compound  space group  system  theory  remark  result  expt.
Si9O2N6  P2_1  -  r²SCAN  -  E_form -1.27 eV/atom  -
Sc4O  P6_3/mmc  -  GGA-PBEsol  -  mean atomic volume 18.5 A^3/atom  -
Th2N2Te  I4/mmm  -  HSE  -  computed direct gap Eg^dir 2.40 eV; computed Eg^SOC 1.96 eV; ρ 9.38 g cm⁻³; E_compound − E_competing phases -367 meV atom⁻¹  density 9.44 g/cm³ (U2N2Sb type, X-ray density, X-ray diffraction)
Bi4Ti3O12  I4/mmm  -  HSE  -  E_form -2.06 eV/atom  -
TlSc3S5  P21/m  -  r²SCAN  -  ρ 3.99 g cm⁻³; E_compound − E_competing phases 9 meV atom⁻¹; cohesive energy 5.14 eV/atom  -
BaSr7Si4Se6  P2_1/m  -  r²SCAN  -  mean atomic volume 30.4 A^3/atom  -
Ba2WRe2O12  C2/c  -  GGA-PBEsol  -  ρ 5.64 g cm⁻³; E_compound − E_competing phases 20 meV atom⁻¹  -
Ti2NbBC2O  P-3m1  -  r²SCAN  -  computed energy gap 0.00 eV  -
Sr2HfSiO6  Fm-3m  -  G₀W₀@r2SCAN (with r2SCAN's spin-orbit coupling added)  -  computed lowest direct G₀W₀ quasiparticle gap including SOC 6.77 eV; computed Eg,dir − Eg (G0W0+SOC) 0.00 eV  -
SrRhZn  P4/nmm  -  r2SCAN+rVV10  -  bulk modulus K 51 GPa  -
YHf2Zr10C8O8  C2/m  -  r²SCAN  -  E_compound − E_competing phases 107 meV atom⁻¹; cohesive energy 7.53 eV/atom  -
ScGa2As2Te2  P-3m1  (0001) surface  r2SCAN+rVV10  -  surface energy γ 0.13 J m-2  -
Cd9Te7Se2  F222  -  HSE  -  computed energy gap 1.47 eV  -
Cs3Li2GeAsP2  Cmcm  -  HSE  -  computed energy gap 1.60 eV  -
Cs2Ni5Al2O6(AsO4)2  P-1  -  r2SCAN+U+rVV10  the magnetic order is undecided  total magnetic moment per atom 0.08 μB/atom  -
Hg34Cd2O35(O3)  C2  -  HSE  -  E_form -0.27 eV/atom  -
Cs4NdH2S2  P-3m1  -  r2SCAN+U+rVV10  -  E_form -1.04 eV/atom  -
CaGa2O4  P21/c  -  r²SCAN  -  shear modulus μ 41 GPa; elastic modulus 105 GPa  -
Na2SiTeO6  R3  -  r2SCAN+rVV10  -  total magnetic moment per atom 0.00 μB/atom  -
ZnIn2TiO6  R3  -  r2SCAN+rVV10  -  mean atomic volume 11.4 A^3/atom  -
RuAsP  P212121  -  r²SCAN  -  shear modulus μ 134 GPa; elastic modulus 323 GPa  -
IrAl  P2_13  -  r²SCAN  -  E_form -0.86 eV/atom  IrAl (Pm-3m): formation enthalpy -185.5 kJ/mol (powder, direct synthesis calorimetry)
BeTiN2(001) surface  Pna2_1  -  r²SCAN  may be polar  surface energy γ 2.02 J m-2  -
GeSi  R-3m  (01-15) surface  r²SCAN  may be polar  surface energy γ 1.40 J m-2  -
Li2HgBr4(311) surface  Fd-3m  -  r2SCAN+rVV10  -  ionization potential (semilocal DFT) 7.36 eV; semilocal EA 5.20 eV  -
Cs2AgI3  Pnma  -  HSE  -  computed direct gap Eg^dir 3.82 eV  -
Fe2MnSi(112) surface  P4_2/mmc  -  RPBE  -  RPBE molecular adsorption energy of N2 -0.38 eV  -
Y2Th4SnSe12  C2/m  -  r²SCAN  -  total magnetic moment per atom 0.00 μB/atom  -
CsPd12Ag3S2  P-3  -  r²SCAN  -  mean atomic volume 18.8 A^3/atom  -
TlBa2SmO5  Pnma  -  r²SCAN  -  E_form -2.54 eV/atom  -
BaAc9Ge2Se8  P4/nmm  -  r²SCAN  -  surface energy for the energetically favored orientation and termination 0.33 J m-2; WF of the most easily formed facet in its most stable termination 1.54 eV  -
Hf2InB3  P-3m1  -  r²SCAN  -  ρ 10.72 g cm⁻³; E_compound − E_competing phases 53 meV atom⁻¹; cohesive energy 6.46 eV/atom; density of states at the Fermi level 0.32 per eV per atom  -